Task: estimate the DFT (PBEsol) result for WMoGeSi3 (No. 8) (+3% uniaxial strain along [100]).
Answer: D(E) averaged from about 0.2 eV below to about 0.2 eV above E_F 0.159 states/eV per atom, E_strained − E_unstrained 16.23 meV atom⁻¹ and axial stress under uniaxial loading (tensile positive) 12.18 GPa

In the lab, TiS2 (P-3m1) at ambient pressure shows a density of 3.28 g/cm³.
Q: What does DFT (PBE) give for cubic titanium disulphide (No. 227) (at 8 GPa)?
A: The lattice parameter along the a axis is 9.414 Å, the crystallographic density D_x is 3.566 g/cm^3, the mean nearest-neighbor separation is 2.390 Å, the shortest S nearest-neighbour distance is 2.390 Å, the maximum distance from S to its first-shell neighbors is 2.390 Å and the relative volume change is -11.89 %.

Q: What does DFT (PBE) give for Ga2AlAs3 (No. 119) (+3% uniaxial strain along [110], other dimensions held)?
A: The mean nearest-neighbor separation is 2.509 Å, the shortest Al nearest-neighbour distance is 2.505 Å and the maximum distance from Al to its first-shell neighbors is 2.505 Å.

Q: What does DFT (PBEsol) give for HfZr3Si4Se4 (I4mm)?
A: The formation energy from the elements is -1.15 eV/atom.

Task: estimate the HSEsol result for an isolated sheet of titanium(IV) telluride (remark: doubtful: this k-mesh is coarse for a metal).
Answer: work function 4.89 eV

Task: estimate the optB88-vdW result for rock-salt ScN (Fm-3m) (+1% uniaxial strain along [001]).
Answer: lowest ω_opt(Γ) (< 0 if imaginary) 248.9 cm^-1

Q: What does MACE-MPA-0 (machine-learned potential) give for W6CoCu (No. 200) (remark: without LO-TO splitting)?
A: The highest-frequency Γ mode without LO–TO splitting is 168 cm^-1.

Q: What does WC give for Ti2GeO6 (No. 21) (remark: doubtful)?
A: The electron effective mass m* is 1.83 mₑ.

Task: estimate the DFT (LDA) result for zinc monoxide (No. 123) (-1.2% biaxial strain in the (001) plane).
Answer: E_strained − E_unstrained 8.512 meV atom⁻¹

Experiment gives CsAgO (I4/mmm) a volume of 26.96 Å³/atom (diffraction).
Task: estimate the DFT (PBE) result for CsAgO (No. 139) (started as I4/mmm).
Answer: volume 28.8 Å³ per atom

Task: estimate the PET-OMAD-S (machine-learned potential) result for HgC2Se2 (No. 7).
Answer: volume 26.9 Å³ per atom

Task: estimate the DFT (r2SCAN) result for a sheet of Bi2STe2 (remark: doubtful).
Answer: ionization energy 6.38 eV

Task: estimate the PET-OMat-S (machine-learned potential) result for NaFeMnO4 (No. 74) (remark: not the ground state).
Answer: volume 11.6 Å³ per atom

Q: What does GW (G0W0 from PBE) give for LuGaO3 (P3m1) (-3.6% biaxial strain in the (0001) plane) (remark: doubtful)?
A: The theoretical E_g^dir is 0.351 eV.

Task: estimate the DFT (PBEsol) result for PtCu2 (No. 164).
Answer: crystallographic density D_x 13.89 g/cm^3, mean nearest-neighbor separation 2.543 Å, lattice parameter along the a axis 2.660 Å, unit-cell parameter c 6.285 Å and average distance from the Cu site to its 12 nearest neighbors 2.615 Å

Task: estimate the DFT (PBEsol) result for NaLiAl2O4 (No. 20).
Answer: formation energy from the elements -2.65 eV/atom

Q: What does GLLB-SC give for double perovskite barium magnesium tungstate (No. 225) (+1.6% biaxial strain in the (001) plane, other dimensions held)?
A: The theoretical E_gap is 4.98 eV.

Task: estimate the DFT (PBEsol) result for AlGaPAs (No. 115).
Answer: volume 21.5 Å³ per atom

Task: estimate the DFT (r2SCAN) result for Nb3Mo3Al2 (No. 155).
Answer: D(E) averaged from about 0.2 eV below to about 0.2 eV above E_F 0.899 states/eV per atom

In experiments on SrTiO3 (Pm-3m) at ambient pressure, the volume is 11.91 Å³/atom (diffraction).
Q: What does MACE-MPA-0 (machine-learned potential) give for strontium titanium trioxide (No. 99) (at 6 GPa)?
A: The volume is 11.9 Å³ per atom.

When unstrained AlH3 (R-3c) is measured, the optical gap is 3.72 eV (powder, UV-vis diffuse reflectance absorption edge).
Task: estimate the DFT (PBE) result for alpha-aluminum trihydride (-1.5% biaxial strain in the (10-10) plane).
Answer: theoretical E_gap 2.43 eV

Q: What does MACE-MPA-0 (machine-learned potential) give for CaInCo2Al8 (No. 65)?
A: The isotropic shear modulus μ (Hill approximation) is 37.51 GPa and the Hill-averaged Young's modulus is 97.01 GPa.

Q: What does DFT (r2SCAN) give for PbTeO3 (P21/m) (-1% uniaxial strain along [010])?
A: The hole effective mass m_h* harmonically averaged over directions is 1.715 mₑ, the E_strained − E_unstrained is 0.452 meV atom⁻¹ and the axial stress under uniaxial loading (tensile positive) is -0.730 GPa.

Task: estimate the SevenNet-l3i5 (machine-learned potential) result for KYGa2Sb2 (No. 25) (remark: doubtful: it relaxed to a cell whose proportions differ from the given one's by over 8%; without LO-TO splitting).
Answer: highest-frequency Γ mode without LO–TO splitting 189 cm^-1

Task: estimate the DFT (PBEsol) result for Hf3ZrS8 (No. 25).
Answer: formation energy from the elements -1.38 eV/atom

Q: What does PBE+U give for Sr3CrMn2O9 (No. 160)?
A: The net magnetic moment μ is 0.13 μB per atom.

Experimentally, PbCl2 (Pnma) has a band gap of 4.86 eV (orthorhombic, 5 K, from n=1 and n=2 excitons, assumed hydrogenic, exciton series).
Task: estimate the hybrid DFT (HSE06) result for orthorhombic plumbous chloride.
Answer: theoretical E_gap 4.84 eV

Task: estimate the DFT (r2SCAN) result for Pb3Zr2TiO9 (No. 6).
Answer: lattice parameter along the a axis 4.240 Å, cell length b 4.074 Å, unit-cell parameter c 12.23 Å, crystallographic density D_x 7.830 g/cm^3, mean nearest-neighbor separation 2.053 Å and β angle of the conventional unit cell 91.07 deg

Q: What does EAM (force field) give for Fe6PtCo (No. 123)?
A: The volume is 11.5 Å³ per atom.

Q: What does PET-MAD-S 1.6 (machine-learned potential) give for V2TaMoP4 (No. 187)?
A: The volume is 14.2 Å³ per atom.

Q: What does PBE+D3 give for AlBNSb (No. 187)?
A: The volume is 18.1 Å³ per atom.

Task: estimate the r²SCANh result for HgZnS2 (No. 156).
Answer: theoretical E_g^dir 1.471 eV